GGA-PBE predicts that Be3Mn4Si3O12S (P-43n) has a single-crystal elastic constant C33 of 157 GPa, a single-crystal elastic constant C44 of 51.9 GPa and a single-crystal elastic constant C66 of 51.9 GPa. r2SCAN0 predicts that L10 TiRh has a unit-cell parameter a of 2.926 Å and a c-axis length of 3.387 Å. When it is measured, a = 2.951, c = 3.354 Å (diffraction). r2SCAN+D4 gives manganese tetraboride (P21/c) a spin magnetic moment of Mn of 0.72 Bohr magnetons. BLYP gives Pb2VO2(SeO3)2Cl (P21) a unit-cell parameter a of 8.815 Å, a length of lattice vector b of 5.440 Å, a c-axis length of 11.356 Å and a unit-cell angle β of 113.24 °. When it is measured, a = 8.333, b = 5.317, c = 10.71 Å (single crystal, 293 K, single-crystal X-ray diffraction, on the paper's own axes).